At the DFT-PBE level, tetragonal MoGeSi (I4mm) shows an E_f of -0.29 eV atom⁻¹.
At the DFT-PBEsol level, orthorhombic Ti₂PbSrO₆ (Pmm2) ((100) in-plane biaxial strain of +1.6%) (remark: without LO-TO splitting) shows a top zone-centre optical mode of 674 cm-1.
According to DFT-PBE, YInAlN3 (I4mm) (at 7.5 GPa) has a computed direct band gap of 1.026 eV.
At the SevenNet-l3i5 (machine-learned potential) level, cubic GeTe shows an E_f of -0.08 eV atom⁻¹. When GeTe (R3m) is measured, the formation enthalpy is -7.8 kcal/mol (298 K).
At the MACE-MPA-0 (machine-learned potential) level, LaIrGe3 (I4mm) (at 2 GPa) shows a lowest optical phonon frequency at Γ (imaginary shown as negative) of 85.85 cm-1.
According to rSCAN, rhombohedral WHfCSi (R3m) ((0001) in-plane biaxial strain of -3%) has a density of states within about 0.2 eV of the Fermi energy of 0.582 states/eV per atom and a mean Fermi speed of 4.293 10⁵ m/s.
At the GW (G0W0@PBE) level, trigonal GeSi₂C₃ (P3m1) (lattice parameters set to PbSi₂C₃ values) shows a computed bandgap of 2.00 eV.
According to GFN1-xTB (tight binding), rhombohedral Ge₃Si (R3m) (+1.2% shear, axes [0001] and [112̄0]) (remark: without LO-TO splitting) has a top zone-centre optical mode of 324 cm-1.
At the vdW-DF-C09 level, Li (P63/mmc) shows a computed bandgap of 0.00 eV. In the lab, Li (phase not stated) shows a band gap of 0 eV (a metal, no gap).
At the DFT-PBEsol level, tetragonal MnCs₃Br₅ (I4/mcm) (remark: doubtful) shows a hole eff. mass (directional harmonic avg.) of 2.122 mₑ.
According to DFT-r2SCAN, Pt2InSb (Pmn21) has a density of states within about 0.2 eV of the Fermi energy of 0.265 states/eV per atom.
At the DFT-PBEsol level, cubic MoSe₂ (Pa3̄) (at 3 gigapascals) shows a unit cell dimension a of 6.139 angstrom, a calculated density of 7.290 g/cc, a nearest-neighbor distance averaged over all atoms of 2.535 angstrom and a Mo-site bond length averaged over the 6 nearest neighbours of 2.535 angstrom. In the lab, MoSe2 (P63/mmc) at ambient pressure shows a density of 6.9 g/cm³.
At the PW91 level, orthorhombic Ga₂Sc₂YN₅ (Imm2) shows a me* of 0.33 mₑ.
According to DFT-r2SCAN, a sheet of W2MoS3Se3 (+3.6% uniaxial strain in its plane, at right angles to a shortest lattice vector) (remark: doubtful) has an ionisation energy of 5.52 eV.
According to PBEsol+D3(BJ), a nanosheet of Bi₃SbTe₆ has an E_f of -0.03 eV atom⁻¹.
According to SevenNet-0 (machine-learned potential), NiHgPb4 (I422) has a lowest optical phonon frequency at Γ (imaginary shown as negative) of -41.11 cm-1.
At the GFN1-xTB (tight binding) level, AgI (F-43m) (+3% biaxial strain in the (001) plane, other dimensions held) shows a computed bandgap of 2.65 eV. When unstrained AgI (F-43m) is measured, the band gap is 2.91 eV.
At the MACE-MPA-0 (machine-learned potential) level, rhombohedral RuV₂CoO₆ (R3) shows a V/N of 10.6 Å^3/atom.
According to DFT-HSE06, rhombohedral FeBiO₃ (R3c) has a computed direct band gap of 3.311 eV and a max. atomic spin moment ms of 3.914 μB. Experiment gives FeBiO3 (R3c) an ordered moment of 3.75 μB (R3c, for Fe).
At the DFT-PBE level, a nanosheet of GeSe₂ (in-plane εxx = εyy = +1.6%) shows an ionisation energy of 5.78 eV.
According to DFT-r2SCAN, orthorhombic WGeSi₂O₈ (Pmmm) has a calculated density of 6.649 g/cc, a nearest-neighbor distance averaged over all atoms of 1.817 angstrom, a unit cell dimension a of 2.732 angstrom, a b-axis lattice constant of 6.236 angstrom, a c lattice constant of 6.460 angstrom and a W-site bond length averaged over the 6 nearest neighbours of 1.989 angstrom.
According to DFT-PBEsol, ZnTe (F-43m) (+1.6% biaxial strain in the (001) plane) (remark: without LO-TO splitting) has a top zone-centre optical mode of 177 cm-1. Experimentally, unstrained ZnTe (zinc blende, F-43m) has a highest zone-centre phonon of 177 cm⁻¹ (single crystal, 300 K, off-resonance Raman).
According to DFT-PBE, orthorhombic TaOTe (Cmmm) has a lowest optical phonon frequency at Γ (imaginary shown as negative) of 60.11 cm-1.
At the rev-vdW-DF2 level, Ge4S2SeTe (Pm) (-1% biaxial strain in the (001) plane) shows a b-axis lattice constant of 3.810 angstrom, a c lattice constant of 11.05 angstrom, a calculated density of 4.991 g/cc, a nearest-neighbor distance averaged over all atoms of 2.491 angstrom, a min. Te–1NN distance of 2.717 angstrom and a strain perpendicular to the (001) plane of 0.514 %.
According to DFT-PBEsol, Cd3ZnSe4 (Pc) has a hole eff. mass (directional harmonic avg.) of 0.177 mₑ and an energy difference ΔE with respect to the P21 ordered configuration of 2.733 meV atom⁻¹.
At the DFT (LDA) level, antifluorite Na₂S ((001) in-plane biaxial strain of +1.6%, no out-of-plane cell relaxation) (remark: without LO-TO splitting) shows a top zone-centre optical mode of 207 cm-1.
At the DFT-PBE level, B2 RuHf (Pm3̄m) shows an E_f of -0.80 eV atom⁻¹. When it is measured, the formation enthalpy is -184 kJ/mol (by calorimetry).
According to DFT (LDA), antifluorite Rh₂P has a V/N of 13.6 Å^3/atom. Experimentally, it has a volume of 13.90 Å³/atom (diffraction).
At the DFT (LDA) level, tetragonal ZnSn₂MgO₄ (P4/nmm) (at 3 gigapascals) shows a hole eff. mass (directional harmonic avg.) of 0.681 mₑ.
At the PBE+D4 level, a nanosheet of In₂Te₃ shows a work function of 5.34 eV.
According to rev-vdW-DF2, PtReSe4 (P2/m) has a calculated density of 9.324 g/cc, a nearest-neighbor distance averaged over all atoms of 2.520 angstrom, a unit cell dimension a of 5.370 angstrom, a b-axis lattice constant of 3.472 angstrom, a c lattice constant of 6.666 angstrom and a lattice angle β of the conventional cell of 92.71 deg.
At the PET-OMAD-S (machine-learned potential) level, hexagonal SiC (P6̄m2) shows a V/N of 10.9 Å^3/atom. As measured, SiC (R3m) has a volume of 10.33 Å³/atom (diffraction).